{"formula": "KIn₂Cl₃", "sg": "Immm", "xc": "PBE", "theoretical E_gap [eV]": 2.38}
{"formula": "Ag₂TaNbO₆", "sg": "R3", "xc": "HSE06@PBE", "theoretical E_gap [eV]": 3.95}
{"formula": "WN (tungsten mononitride)", "sg": "I4/mmm", "case": "ε_biax = +1.2% in the (001) plane", "xc": "LDA", "theoretical E_gap [eV]": 0.00}
{"formula": "BaSrTi₂O₆ (BST50)", "sg": "Amm2", "case": "ε_biax = -1.2% in the (001) plane", "measured": "Ba0.5Sr0.5TiO3 (alloy, Pm-3m): optical gap 3.05 eV (film, spin-coated at 5500 rpm on Si(100), annealed 850 C, reflectance Tauc plot)", "xc": "r2SCAN", "theoretical E_gap [eV]": 2.48}
{"formula": "AgBr", "sg": "F-43m", "measured": "AgBr (Fm-3m): band gap 2.5 eV (powder, UV-vis diffuse reflectance)", "xc": "GW (G0W0 from PBE)", "theoretical E_gap [eV]": 2.23}
{"formula": "CdHgBr4", "sg": "P-4m2", "xc": "LDA", "theoretical E_gap [eV]": 1.47}
{"formula": "Ga2AlAs3", "sg": "I-4m2", "case": "+3% biaxial strain in the (001) plane", "xc": "GW (G0W0 from PBE)", "theoretical E_gap [eV]": 0.90}
{"formula": "InGa₂N₃", "sg": "P3m1", "xc": "GW (G0W0 from PBE)", "theoretical E_gap [eV]": 1.16}
{"formula": "ZrSeTe", "sg": "P-6m2", "xc": "revPBE", "theoretical E_gap [eV]": 0.00}
{"formula": "GaAlO₃", "sg": "R3c", "case": "ε_biax = -3% in the (0001) plane", "measured": "GaAlO3 (alloy, R-3c): band gap 6.45 eV (film, XPS energy-loss onset)", "xc": "HSE06@PBE", "theoretical E_gap [eV]": 5.77}
{"formula": "stishovite (SiO2)", "sg": "P42/mnm", "case": "+2.25% shear strain between [110] and [001]", "measured": "unstrained SiO2 (P42/mnm): optical gap 8.75 eV (single crystal, 290 K, optical absorption threshold)", "xc": "PW91", "theoretical E_gap [eV]": 5.39}
{"formula": "InBSbAs", "sg": "Pmm2", "xc": "r2SCAN", "theoretical E_gap [eV]": 0.00}
{"formula": "Si4GeCSn2", "sg": "Cm", "case": "+1.5% biaxial strain in the (001) plane", "xc": "r2SCAN", "theoretical E_gap [eV]": 0.00}
{"formula": "ordered Hf₀.₅Zr₀.₅O₂", "sg": "Pc", "case": "(010)-plane biaxial strain: +2.25%, cell clamped out of plane", "xc": "HSE06@PBE", "theoretical E_gap [eV]": 5.77}
{"formula": "HgCd3S4", "sg": "Pm", "case": "at 4.5 GPa", "xc": "PBE", "theoretical E_gap [eV]": 0.85}
{"formula": "rock-salt LiCl", "sg": "Fm-3m", "case": "+2% biaxial strain in the (001) plane, other dimensions held", "measured": "unstrained LiCl (NaCl structure, Fm-3m): band gap 9.4 eV", "xc": "GW (G0W0 from PBE)", "theoretical E_gap [eV]": 8.88}
{"formula": "Sr2HfPbO6", "sg": "Fm-3m", "xc": "r2SCAN", "theoretical E_gap [eV]": 3.25}
{"formula": "HgGeAsBi", "sg": "R3m", "xc": "LDA", "theoretical E_gap [eV]": 0.00}
{"formula": "Ag₆GeCrS₈", "sg": "Pm", "xc": "r2SCAN+rVV10", "theoretical E_gap [eV]": 0.29}
{"formula": "BaMg₂P₂", "sg": "P3̄m1", "case": "ε_biax = +2.4% in the (101̄0) plane", "xc": "GW (G0W0 from LDA)", "theoretical E_gap [eV]": 1.77}
{"formula": "SbGaSe2Te", "sg": "R3m", "xc": "r2SCAN+D3(BJ)", "theoretical E_gap [eV]": 0.00}
{"formula": "WSe2", "case": "sheet", "xc": "PBEsol", "theoretical E_gap [eV]": 1.67}
{"formula": "MnZn₃", "sg": "R3̄m", "xc": "LDA", "remark": "not the ground state", "theoretical E_gap [eV]": 0.00}
{"formula": "Mg3ZnO4", "sg": "Cmmm", "xc": "HSE06", "theoretical E_gap [eV]": 4.95}